{"formula": "SnGe2", "sg": "Imma", "xc": "MACE-MPA-0 (machine-learned potential)", "mean atomic volume [A^3/atom]": 27.0}
{"formula": "K2LiCrF6", "sg": "Fm-3m", "case": "Ba_K center, 1 in 8", "xc": "DFT (PBEsol)", "total spin magnetic moment of the cell [μ_B]": 13, "maximum spin magnetic moment on a single atom [μ_B]": 3.002}
{"formula": "YO2", "sg": "C2/m", "case": "(010) surface, 7.4 Å film", "xc": "DFT-LDA", "ionisation energy [eV]": 4.35}
{"formula": "PbSn2S3", "sg": "P-3m1", "case": "(11-20) face, 4.1 Å film", "xc": "DFT-LDA", "remark": "doubtful: it includes the strain energy of another functional's geometry", "surface energy per unit area [J/m2]": 0.31}
{"formula": "SrAl2S4 (strontium thioaluminate)", "sg": "I422", "xc": "PET-OMat-S (machine-learned potential)", "B0 [GPa]": 36}
{"formula": "Cs3RbK2Sb2", "sg": "P3m1", "xc": "DFT (r2SCAN)", "remark": "without LO-TO splitting", "highest optical phonon frequency at Γ [cm^-1]": 115}
{"formula": "V5Cr", "sg": "Cmmm", "case": "neutral vanadium on the chromium site, 24-atom cell, Cr-rich", "xc": "DFT-LDA", "remark": "doubtful: it includes the strain energy of another functional's geometry", "energy of formation [eV]": 0.04}
{"formula": "UBN", "sg": "Cmcm", "xc": "DFT (r2SCAN)", "lattice parameter a [Å]": 3.580, "unit-cell parameter b [Å]": 11.77, "cell parameter along the c axis [Å]": 3.244, "calculated density [g cm⁻³]": 12.77, "mean nearest-neighbour distance [Å]": 1.799, "shortest interatomic distance [Å]": 1.512, "experiment": "a = 3.585, b = 11.827, c = 3.325 Å (diffraction, on the paper's own axes), density = 12.39 g/cm³ (orthorhombic, X-ray density from lattice parameters, X-ray diffraction)"}
{"formula": "Zn3In2Se6", "sg": "R3", "xc": "DFT (PBEsol)", "lattice parameter a [Å]": 6.928, "cell parameter along the c axis [Å]": 19.77, "calculated density [g cm⁻³]": 5.454, "mean nearest-neighbour distance [Å]": 2.464, "avg. distance from In to its 4 NNs [Å]": 2.595}
{"formula": "AgCu2SbSe4", "sg": "I-42m", "case": "neutral Ag_Se center, 32-atom cell, from the pure elements", "xc": "DFT (PBEsol)", "energy of formation [eV]": 1.18}
{"formula": "Sc2SnN", "sg": "P63/mmc", "case": "(11-20) surface, 8.2 Å film", "xc": "hybrid DFT (HSE06)", "WF [eV]": 3.19}
{"formula": "KMoPO5Cl", "sg": "P4/nmm", "xc": "hybrid DFT (HSE06)", "theoretical occupied-unoccupied gap [eV]": 2.549}
{"formula": "Sc10Ge3Te3", "sg": "P-62m", "case": "Zr_Sc center (next to 3 Ge, 10 Sc and 2 Te), 1 in 20", "xc": "DFT (r2SCAN)", "lattice parameter a [Å]": 8.222, "cell parameter along the c axis [Å]": 5.807, "average of the 15 shortest interatomic distances from the doping site [Å]": 3.308, "volumetric strain based on volume per atom [%]": -0.282}
{"formula": "InAlPSb", "sg": "P3m1", "case": "neutral Sb_In center, 36-atom cell", "xc": "DFT (PBEsol)", "electronic density of states near the Fermi level (within about 0.4 eV) [states/eV per atom]": 0.160}
{"formula": "ScRh6Ga5", "sg": "C2/m", "xc": "DFT (r2SCAN)", "lattice parameter a [Å]": 4.284, "unit-cell parameter b [Å]": 12.83, "cell parameter along the c axis [Å]": 6.082}
{"formula": "CaRuO3 (calcium ruthenium trioxide)", "sg": "Cmcm", "xc": "rMS-RPBEl", "real refractive index (193 nm)": 1.954, "extinction coefficient κ (λ = 193 nm)": 1.409}